Computed values

| crystal | symmetry | experimental value | theory | volume [Å³ per atom] |
|---|---|---|---|---|
| LiIr2Al4 | R-3m | - | r²SCAN | 14.9 |
| BiTaTeO6 | #33 | - | r²SCAN | 14.3 |
| Bi3Fe5O12 | R3c | - | r2SCAN+U | 11.9 |
| Nb2ZnN | P63/mmc | - | GGA-PBEsol | 13.9 |
| Be7SiN6 | #25 | - | r²SCAN | 7.2 |
| Zr8N5 | #115 | - | r²SCAN | 15.0 |
| YPtSbO6 | P312 | - | GGA-PBEsol | 12.7 |
| Bi8TiF6 | P21/m | - | r²SCAN | 26.4 |
| ordered MgHfTe2I0.5Br1.5 | #156 | - | r2SCAN+rVV10 | 29.8 |
| ordered CaSnTe1.75Se0.25 | #99 | - | r²SCAN | 31.9 |
| CsGe8H | #11 | - | r²SCAN | 23.7 |
| BiIrSe3 | #62 | - | r2SCAN+rVV10 | 23.0 |
| ScWO4 | #65 | - | r2SCAN+U | 11.7 |
| Tc7H | #148 | - | r²SCAN | 12.7 |
| Li3Sc4Ni4Zn3Sb7 | #44 | - | HSE | 19.3 |
| Cs2RbHf3Ge3SbO16 | Cc | - | r2SCANh | 20.9 |
| Ti2WAl | #123 | - | r²SCAN | 16.1 |
| MgHf4TiCo5Sb5Te | #156 | - | r²SCAN | 19.7 |
| orthorhombic Sb2S3 | - | volume = 24.22 Å³/atom (128 K, diffraction) | r2SCAN+rVV10 | 24.7 |
| chalcopyrite ZnSnAs2 | I-42d | volume = 25.04 Å³/atom (diffraction) | HSE | 25.5 |
| fluorite CaF2 | - | volume = 13.59 Å³/atom (diffraction) | PBE0 | 13.6 |
| CdSb2Se2S2 | Pnma | - | r2SCAN+D4 | 25.6 |
| ScAlCO | #156 | ScAlCO (R-3m): volume = 11.55 Å³/atom (293 K, diffraction) | r2SCAN+rVV10 | 11.6 |
| Na4Tl4Al6Si6O24BrF | P23 | - | r²SCAN | 16.5 |